Ho2NiB4O10 (P21/c): calculated and measured properties

Volume. In the lab it is 9.02 Å³/atom (diffraction). Calculations give 8.9 Å³/atom with r²SCAN+U.